First-principles data

vdW-DF3-opt2 predicts that Pd2Pt3Te (#12) has a volume per atom of 16.5 Å³/atom.

SCAN gives Li2SeO4 (#91) a computed energy gap of 2.65 eV.

HSE12 predicts that the Y2Ni2Sn(010) surface (#71) (t_film = 5.6 Å) (remark: doubtful: it includes the strain energy of another functional's geometry) has a γ_surf of 1.26 J/m^2.

DFT (r2SCAN) predicts that a neutral Sc vacancy in Sc2InGa2N5 (R-3m) (40-atom cell) has a computed max. energy gap near EF of 1.393 eV and a computed gap between the highest occupied and lowest unoccupied levels of 0.000 eV.

SevenNet-l3i5 (machine-learned potential) predicts that TiBiSe2 (#187) has an elastic stiffness constant C44 of 5.32 GPa and a Poisson's ratio (Hill) of 0.347.

DFT (LDA) predicts that the K2NaScF6(100) surface (#87) (t_film = 11.9 Å) (remark: doubtful: it includes the strain energy of another functional's geometry) has a γ_surf of 0.72 J/m^2.

optB86b-vdW predicts that a neutral vacant Ta site (Va_Ta) (site 2 of 3) in ordered Ta0.4375Nb0.5625 (#221) (32-atom supercell, Nb-rich conditions) (remark: doubtful: it includes the strain energy of another functional's geometry) has a defect formation enthalpy ΔHf of 2.61 eV.

hybrid DFT (HSE06) predicts that a neutral Te-on-Se antisite (Te_Se) in Rb3NbSe3Te (#160) (supercell of 32 atoms) has a mean outward NN displacement Δr around the defect of 0.074 Å and a maximum host-atom displacement Δr_max of 0.260 Å.

DFT (r2SCAN) predicts that Li replacing Si (Li_Si) (9-fold site) in Pt2Si (#157) (1/9 substitution) has a DOS near EF (about ±0.4 eV) of 0.300 states/eV per atom.

DFT (PBEsol) gives a neutral vacant Fe site (Va_Fe) in Fe2Pt (#227) (supercell of 24 atoms) a DOS near EF (about ±0.4 eV) of 0.850 states/eV per atom, a spin polarization near the Fermi level of -8.53 %, a total spin moment ms of the cell of 40.05 Bohr magnetons and a largest local spin magnetic moment μ_spin of 2.545 Bohr magnetons.

DFT (r2SCAN) predicts that the Mg3Sc4Rh(110) surface (#123) (t_film = 4.6 Å) (remark: doubtful) has a net magnetization of 0.02 Bohr magnetons per atom.

hybrid DFT (HSE06) gives the TlTaSe3(001) surface (#62) (t_film = 14.7 Å) a computed smallest valence-to-conduction band gap at the same k-point of 1.043 eV.

MS-B86bl gives a (001)-cut slab of Nb2VC2 (about 11 Å thick, orientation given in the ordered crystal's axes, with tantalum in place of the outermost vanadium) a DOS near EF (about ±0.2 eV) of 0.573 states/eV per atom.

PET-OMat-S (machine-learned potential) predicts that GaIn2N3 (#44) has a volume per atom of 14.5 Å³/atom.

hybrid DFT (HSE06) gives the Mg2AuGaSe4(100) surface (#121) (t_film = 5.9 Å) a computed smallest valence-to-conduction band gap at the same k-point of 2.591 eV.

hybrid DFT (HSE06) gives Mg replacing Ag (Mg_Ag) in orthorhombic AgCNS (1/8 substitution) (remark: doubtful) a computed max. energy gap near EF of 1.230 eV. In the lab, AgCNS (C2/c) shows a band gap of 3.4 eV (powder, nanostructure, diffuse reflectance).

hybrid DFT (HSE06) predicts that LaPdGe2 (#63) has a volume per atom of 21.0 Å³/atom.

DFT (r2SCAN) predicts that Pt substituting for Ge in Hf4Co7Ge6 (Im-3m) (1 in 12) has a cell length a of 7.790 Å, an average distance from the dopant site to its 5 nearest neighbors of 2.594 Å and a change in average atomic volume of 0.414 %.

DFT (r2SCAN) gives the (101) surface of W2Mo (I4/mmm) (11.9 Å film) a γ_surf of 3.88 J/m^2.

HISS+SOC gives the Cd2HgO3(11-20) surface (#166) (t_film = 5.1 Å) a computed smallest valence-to-conduction band gap at the same k-point of 2.710 eV.

r2SCAN+SOC gives a neutral Zn vacancy (site 3 of 3) in Ba2Zn4Ga3Si (P-4m2) (30-atom cell, from the pure elements) (remark: doubtful: it includes the strain energy of another functional's geometry) a defect formation enthalpy ΔHf of 0.97 eV.

PBEsol+SOC gives Fe7Co (I4/mmm) a DOS near EF (about ±0.2 eV) of 0.782 states/eV per atom, a largest local spin magnetic moment μ_spin of 2.459 Bohr magnetons and a maximum absolute site-resolved orbital moment m_orb of 0.077 Bohr magnetons.

PBEsol0 predicts that a neutral vacant Ga site (Va_Ga) (site 1 of 2) in SrGa4O7 (#31) (supercell of 48 atoms) has a computed gap between the highest occupied and lowest unoccupied levels of 3.381 eV, a total spin moment ms of the cell of 1 Bohr magnetons and a largest local spin magnetic moment μ_spin of 0.780 Bohr magnetons.

hybrid DFT (HSE06) predicts that ScPtCu (I4mm) has a DOS near EF (about ±0.2 eV) of 0.409 states/eV per atom and an average vF of 5.762 10⁵ m/s.

v2-sregTM gives C replacing N (C_N) in ThNAt (#129) (1/8 substitution) a total spin moment ms of the cell of 1.014 Bohr magnetons and a largest local spin magnetic moment μ_spin of 0.270 Bohr magnetons.

optB88-vdW predicts that the neutral Cu interstitial (Cu_i) in Pt5SSe4Te5 (#156) (supercell of 45 atoms) has a DOS near EF (about ±0.4 eV) of 0.397 states/eV per atom.

hybrid DFT (HSE06) predicts that AgLiCdSiSeS3 (P1) has a strong-absorption onset (α = 10 μm⁻¹) of 4.053 eV, an optical reflectance for 589 nm light of 15.77 %, a n(589 nm) of 2.317, an imaginary refractive index (589 nm) of 0.000, a n(193 nm) of 2.417 and an imaginary refractive index (193 nm) of 1.284.

DFT (r2SCAN) gives SrHfB2C2 (P-3m1) a DOS near EF (about ±0.4 eV) of 0.176 states/eV per atom.

BEEF-vdW gives Fe replacing Mn (Fe_Mn) in YbMnSb2 (#129) (1/8 substitution) (remark: doubtful: the pseudopotential, basis or grid may have caused an error; 4f moments left out) a total spin moment ms of the cell of 1.45 Bohr magnetons and a largest local spin magnetic moment μ_spin of 3.584 Bohr magnetons.

DFT (r2SCAN) predicts that the ordered Hf1.5Zr0.5Rh(110) surface (#123) (t_film = 9.2 Å) has a DOS near EF (about ±0.2 eV) of 0.720 states/eV per atom.

PET-OMat-S (machine-learned potential) gives Fe replacing In (Fe_In) (site 4 of 4) in In2BAs3 (#156) (1/16 substitution) a ΔE_sub of 0.81 eV.

hybrid DFT (HSE06) predicts that In replacing vanadium (In_V) in VMoO5 (#85) (1/4 substitution) (remark: doubtful) has a computed max. energy gap near EF of 1.847 eV. Experiment gives undoped VMoO5 (P4/n) an optical gap of 0.9 eV (direct allowed plot, lower of two edges, photoacoustic spectroscopy).